Simulation summary

ordered Zr0.5Hf0.5Se2(1 0 0) surface (space group No. 119), film thickness 10.5 Å by PBEsol -> IP 5.78 eV
rock-salt BaS(0 0 1) surface, film thickness 9.6 Å by HSE06@PBE -> IP 4.90 eV [expt.: BaS (cubic, Fm-3m): ionisation energy 4.9 eV (298 K, photoelectric threshold)]
Ga2TeSe, sheet by WC (remark: doubtful) -> IP 5.50 eV
lithium fluoride LiF, (0 0 1) surface, film thickness 10.0 Å by PBE -> IP 7.47 eV [expt.: LiF (Fm-3m): ionisation energy 12 eV (photoemission threshold, Eg + Ea)]
Sc4AlGaN6 (space group C2/m), (010) surface, 9.2 Å film by r2SCAN -> IP 3.56 eV
gallium arsenide GaAs, (1 1 0) surface, film thickness 8.0 Å by r2SCAN -> IP 5.25 eV [expt.: ionisation energy 5.5 eV (zinc blende, single crystal, (110) face, cleaved in UHV)]
rhombohedral Bi2Se3 (space group R-3m), sheet, 1 layer by HSE06@PBE -> IP 6.26 eV
ordered InTe0.5Se0.5 (space group No. 156), 2D form, number of layers: 3 by rev-vdW-DF2 (remark: doubtful) -> IP 5.57 eV
ordered Mg0.5Zn0.5Se(11-20) surface (space group No. 156), film thickness 6.2 Å by PBE -> IP 5.97 eV
TiO2, (110) film, about 12 Å thick by r2SCAN -> IP 7.08 eV
ordered Mg0.8Cd0.2Se(11-20) surface (space group No. 160), film thickness 8.5 Å by PBE -> IP 6.06 eV
TiSnO4 (space group I-4m2), (100) surface, 7.7 Å film by PBEsol -> IP 7.15 eV
rock-salt SnSe(0 0 1) surface, film thickness 6.0 Å by SCAN -> IP 4.28 eV [expt.: SnSe (orthorhombic (GeS-type, Pnma)): ionisation energy 4.92 eV ((100) face, XPS secondary cut-off)]
ordered Ga0.75Al0.25As(0 1 0) surface (space group No. 8), film thickness 10.2 Å by PBE+D3(BJ) -> IP 4.93 eV
intermetallic ZnBi(0 0 1) surface (space group No. 61), film thickness 4.1 Å by PBEsol -> IP 4.09 eV
ordered Hf0.5Ti0.5O2(0 1 0) surface (space group No. 18), film thickness 5.1 Å by r2SCAN -> IP 7.01 eV
1T-SnSe2 (space group P-3m1), sheet, 4 layers by PBE+D3(BJ) -> IP 5.85 eV
ordered Mg0.5Zn0.5O, (110) slab, approximately 8 Å thick, {100} in cubic notation by PBEsol -> IP 4.56 eV
zinc oxide ZnO, (10-10) surface, film thickness 14.2 Å by PBE+D3 -> IP 5.84 eV [expt.: ionisation energy 7.82 eV ((10-10) face)]
ordered Zr0.5Ti0.5O2(1 0 0) surface (space group No. 119), film thickness 7.8 Å by HSE03 -> IP 7.68 eV
1T-PtSe2, 2D form, 1 layer thick by LDA -> IP 5.90 eV
zinc-blende AlN(1 1 0) surface, film thickness 4.6 Å by PBE -> IP 5.16 eV [expt.: AlN (P63mc): ionisation energy 9.5 eV (air-exposed epitaxial film, unchanged after sputter and anneal, synchrotron ARUPS)]
manganese zinc sulfide MnZnS2 (space group No. 156), (11-20) surface, film thickness 5.8 Å by r2SCAN (remark: not the ground state) -> IP 5.42 eV
3R-WS2, 2D form, number of layers: 2 by LDA+SOC (remark: doubtful) -> IP 5.42 eV [expt.: WS2 (R3m): ionisation energy 5.74 eV (film, 1 layer)]